DFT results

According to GLLB-SC, Tl2PbBr4 (space group C2/m) (-3.6% uniaxial strain along [100]) has a m_h* (harmonic average over directions) of 0.556 m_0.
According to DFT (r2SCAN), MnIr₄CuGa₂ (space group No. 123) has a net spin moment of 0.00 μ_B/atom.
At the DFT (r2SCAN) level, CaYZn₂Ga₂ (space group No. 164) (-1% biaxial strain in the (0001) plane) shows a V/N of 20.6 Å³ per atom.
According to r2SCAN+rVV10, Ge₂H₁₂B₂N₂ (space group No. 14) (at 2 GPa) has a unit-cell edge length a of 4.278 Å, a cell parameter along the b axis of 7.085 Å, a lattice constant c of 10.80 Å, a crystal density of 2.288 g cm⁻³, a mean nearest-neighbour distance of 1.253 Å and a shortest B–neighbor distance in the first coordination shell of 1.212 Å.
In experiments on unstrained TiO (Fm-3m), the volume is 9.89 Å³/atom (diffraction). At the hybrid DFT (HSE06) level, titanium(II) oxide (space group No. 189) (-1.5% biaxial strain in the (0001) plane) shows a V/N of 9.9 Å³ per atom.
Measurements on unstrained C12H4I4O2S4 (P-1) find a volume of 17.76 Å³/atom (300 K, diffraction). According to optPBE-vdW, C12H4I4O2S4 (space group P-1) (-1% biaxial strain in the (100) plane) has a V/N of 17.5 Å³ per atom.
According to DFT (PBEsol), NbMnAl (space group No. 194) (spins ferromagnetic) has a V/N of 14.7 Å³ per atom.
According to BLYP, CaCuAsF (space group P4/nmm) (on the lattice of SrCuAsF) has a DOS within ~0.2 eV of E_F of 0.442 states/eV per atom.
According to PET-OMat-S (machine-learned potential), Ca₄NiCo₃ (space group No. 25) has a heat of formation of 0.10 eV atom⁻¹.
According to MS1, BaAgCrTe₃ (space group No. 11) (spins alternating (010) planes) (remark: doubtful: it includes the strain energy of another functional's geometry) has a ΔE vs. ferromagnetic start of 12.27 meV per Cr atom.
At the PET-OMAD-S (machine-learned potential) level, ordered VSi₀.₅Ge₀.₅ (space group No. 47) shows a V/N of 13.3 Å³ per atom.
At the hybrid DFT (HSE06) level, FeCoAl₄O₈ (space group No. 216) (remark: not the ground state) shows a net spin moment of 0.50 μ_B/atom.